| Compound | Symmetry | System | Functional | Remark | Result | observed |
|---|---|---|---|---|---|---|
| zinc-blende gallium bismide | No. 216 | (110) surface, 4.5 Å film | r2SCAN+rVV10 | - | electron affinity (EA) 3.77 eV | - |
| moganite (silicon(IV) oxide) | - | (001) surface, 10.3 Å film | TPSS | - | calculated band gap 2.24 eV | bulk SiO2 (phase not stated): band gap 9.0 eV (300 K) |
| zinc-blende InSb | F-43m | (110) surface, 9.4 Å film | r2SCAN+rVV10 | - | electron affinity (EA) 3.88 eV | electron affinity 4.59 eV (single crystal, (110) face, photoelectric threshold minus gap) |
| Al4 As3 B4 N4 P1 | No. 187 | - | PBE+D3(BJ) | - | volumetric mass density 3.259 g/cm^3; mean nearest-neighbour distance 1.852 angstrom; a 6.461 angstrom; length of lattice vector c 6.525 angstrom; average distance from As to its 3 nearest neighbors 1.886 angstrom; average distance from P to its 3 nearest neighbors 1.805 angstrom | - |
| scandium yttrium oxide (ScYO3) | No. 12 | (100) surface, 5.8 Å film | LDA | doubtful: it includes the strain energy of another functional's geometry | surface energy per unit area 0.97 J/m² | - |
| CoAgAl2 | P4/mmm | (110) surface, 4.0 Å film | PBEsol | - | vacuum work function 4.60 eV | - |
| zirconium tantalum carbide (ZrTa4C5) | No. 166 | neutral zirconium vacancy defect, 40-atom cell, from the pure elements | r2SCAN | - | defect formation energy 5.88 eV | - |
| CaF2-type nickel disilicide | - | (110) surface, 11.5 Å film | RPBE | - | N(E) within ~0.2 eV of EF 0.254 states/eV per atom | - |
| cobalt zinc fluoride (Co3ZnF8) | No. 10 | - | PBEsol | - | maximum spin magnetic moment on a single atom 2.650 μB | - |
| Ag6 As1 N1 O8 | No. 195 | - | r2SCAN | doubtful | N(E) within ~0.4 eV of EF 0.057 states/eV per atom | - |
| yttrium manganese aluminum antimonide (Y2Mn2AlSb) | No. 38 | (010) surface, 7.9 Å film | WC | - | N(E) within ~0.2 eV of EF 0.847 states/eV per atom; spin polarization P close to the Fermi level -39.43 %; maximum spin magnetic moment on a single atom 3.258 μB | - |
| In4AlP4Sb | I-4 | - | PBEsol | - | formation energy from the elements -0.23 eV/atom | - |
| Ge1 Hf1 Ni1 Si1 | No. 31 | (100) surface, 7.8 Å film | PBEsol | - | vacuum work function 4.24 eV | - |
| Mo1 Se2 Te2 W1 | No. 187 | - | rev-vdW-DF2 | - | Hill-averaged shear modulus GH 34.99 GPa; modulus of elasticity (Hill average) 83.66 GPa; elastic constant C11 157.2 GPa; elastic constant C12 32.80 GPa | - |
| Al4NiAg3 intermetallic | No. 166 | - | SevenNet-0 (machine-learned potential) | - | V/N 15.8 Å³ per atom | - |
| 1T-HfS2 | P-3m1 | sheet, 1 layer | LAK | - | calculated band gap 1.92 eV | bulk HfS2 (1T octahedral layered, P-3m1): band gap 1.96 eV |
| diindium trisulfide | No. 169 | gallium-for-indium substitution (5-fold site), 1 in 12 | PBE | doubtful: it includes the strain energy of another functional's geometry | energy of substitution -0.04 eV | - |
| PtCu2 intermetallic | No. 139 | (100) surface, 5.5 Å film | MACE-MPA-0 (machine-learned potential) | - | surface energy per unit area 1.54 J/m² | - |
| Janus SnSSe | No. 156 | 2D sheet, 5 layers | r2SCAN+rVV10 | - | calculated band gap 0.55 eV | SnSSe (alloy, P-3m1): band gap 1.59 eV (nanostructure, diffuse reflectance) |
| ordered W0.5Mo0.5Se2 | No. 187 | neutral molybdenum vacancy defect, under -1.2% of biaxial strain in the (0001) plane, 24-atom cell | HSE03 | - | calculated widest gap in the density of states around EF 0.440 eV; calculated E_LUMO − E_HOMO 0.092 eV | W0.5Mo0.5Se2 (monolayer, P63/mmc): optical gap 1.57 eV (monolayer, 300 K, photoluminescence) |
| CuRu3 intermetallic | No. 221 | (111) surface, 4.3 Å film | PET-OMat-S (machine-learned potential) | - | surface energy per unit area 1.76 J/m² | - |
| zinc telluride | - | (110) surface, 10.9 Å film | bond-order (force field) | - | surface energy per unit area 0.74 J/m² | surface energy 0.56 J/m² ((110) face, fracture energy, fracture experiments) |
| Zr3MoN4 | P-6m2 | - | MACE-MPA-0 (machine-learned potential) | - | V/N 11.8 Å³ per atom | - |
| AlB2-type MgB2 | P6/mmm | O substituting for B, 1 in 16 | LDA | - | energy of substitution -1.92 eV | - |